Computed values

At the r2SCAN+rVV10 level, MgCdSe2 (space group P-4m2) shows an atomic volume of 27.2 A^3/atom.
According to DFT (r2SCAN), CoSrN3 (space group C2/m) has an atomic volume of 16.6 A^3/atom.
According to r2SCAN+rVV10, 1T-PtS2 (space group P-3m1) has an atomic volume of 18.7 A^3/atom. In experiments on PtS2 (P-3m1), the volume is 18.26 Å³/atom (diffraction).
At the DFT (r2SCAN) level, tau-MnAl (space group P4/mmm) shows an atomic volume of 13.9 A^3/atom.
At the DFT (r2SCAN) level, SrTi(BO3)2 (space group R-3) shows an atomic volume of 11.3 A^3/atom.
According to DFT (r2SCAN), Ba6HfO8 (space group Fm-3m) has an atomic volume of 20.8 A^3/atom.
According to r2SCAN+rVV10, hexagonal ZnIn2S4 (space group P-3m1) has an atomic volume of 23.1 A^3/atom. Experiment gives it a volume of 22.63 Å³/atom (diffraction).
At the r2SCAN+U level, NaFe3(SO4)2(OH)6 (space group C2) shows an atomic volume of 9.9 A^3/atom. In the lab, NaFe3(SO4)2(OH)6 (R-3m) shows a volume of 9.86 Å³/atom (diffraction).
According to r2SCAN+rVV10, BaPdAs (space group P-6m2) has an atomic volume of 25.8 A^3/atom.
At the r2SCAN+rVV10 level, LaSbTe (space group P4/nmm) shows an atomic volume of 31.1 A^3/atom.
At the DFT (r2SCAN) level, ZrHf2Ca3N6 (space group C2/m) shows an atomic volume of 13.1 A^3/atom.
According to r2SCAN+rVV10, Sn2SiF8 (space group C2/m) has an atomic volume of 15.1 A^3/atom.
At the DFT (r2SCAN) level, NbAgO3 (space group Cmcm) shows an atomic volume of 12.1 A^3/atom. In the lab, NbAgO3 (Pbcm) shows a volume of 12.15 Å³/atom (292 K, diffraction).
According to DFT (r2SCAN), AgNaF4 (space group I4/mcm) has an atomic volume of 13.2 A^3/atom. In experiments on AgNaF4 (I4/mcm), the volume is 13.50 Å³/atom (diffraction).
According to DFT (r2SCAN), RhAg6F12 (space group R-3) has an atomic volume of 14.6 A^3/atom.
At the DFT (r2SCAN) level, orthorhombic TiSm2O5 shows an atomic volume of 14.2 A^3/atom.
According to DFT (r2SCAN), GaF3 (space group Cmcm) has an atomic volume of 13.5 A^3/atom. Experimentally, GaF3 (R-3c) has a volume of 11.77 Å³/atom (293 K, diffraction).
At the DFT (r2SCAN) level, GdAlO3 (space group Imma) shows an atomic volume of 10.3 A^3/atom. Measurements on GdAlO3 (Pnma) find a volume of 10.38 Å³/atom (295 K, diffraction).
At the DFT (r2SCAN) level, SnRhS (space group P21/c) shows an atomic volume of 18.7 A^3/atom.
According to DFT (r2SCAN), Na3Sn2ClF6 (space group R-3c) has an atomic volume of 16.9 A^3/atom.
At the DFT (r2SCAN) level, half-Heusler BiNiY (space group F-43m) shows an atomic volume of 22.4 A^3/atom.
According to r2SCAN+rVV10, MgCl2·H2O (space group Pnma) has an atomic volume of 14.9 A^3/atom.
According to r2SCAN+rVV10, AgCuGa2Te2Se2 (space group C2) has an atomic volume of 25.6 A^3/atom.
According to DFT (r2SCAN), Pt2PdMgO6 (space group Cmmm) has an atomic volume of 11.1 A^3/atom.
At the r2SCAN+rVV10 level, In8SbAs7 (space group F-43m) shows an atomic volume of 28.9 A^3/atom.
According to DFT (r2SCAN), Ag2PO3F (space group C2/c) has an atomic volume of 13.4 A^3/atom. Experimentally, it has a volume of 13.63 Å³/atom (293 K, diffraction).
According to DFT (r2SCAN), Al2BeSiN4 (space group I-42m) has an atomic volume of 9.4 A^3/atom.
According to DFT (r2SCAN), Y2SiO5 (space group Pnma) has an atomic volume of 12.4 A^3/atom. When Y2SiO5 (C2/c) is measured, the volume is 13.32 Å³/atom (diffraction).
At the r2SCAN+U level, AgNiAuO4 (space group Imma) shows an atomic volume of 12.4 A^3/atom.
According to r2SCAN+rVV10, UCuKSe3 (space group Cmcm) has an atomic volume of 26.0 A^3/atom.
At the DFT (r2SCAN) level, Ta5As4 (space group I4/m) shows an atomic volume of 18.5 A^3/atom. When it is measured, the volume is 18.29 Å³/atom (diffraction).
According to r2SCAN+rVV10, PaCl4 (space group I41/amd) has an atomic volume of 26.3 A^3/atom. When PaCl4 (I41/amd) is measured, the volume is 26.25 Å³/atom (diffraction).